DFT results

Formula; Symmetry; Case; Method; Atomic volume [A^3/atom]; experimental value
NbMo2O6; P42/mnm; -; DFT-PBEsol; 11; -
scheelite-type YVO4; I41/a; -; DFT-HSE06; 12; YVO4 (I41/amd): volume 13.28 Å³/atom (diffraction)
Mn2FeAs; F-43m; -1% uniaxial strain along [111]; SevenNet-0 (machine-learned potential); 12; -
CsCaBiBr6; P-31c; -; DFT-HSE06; 44; -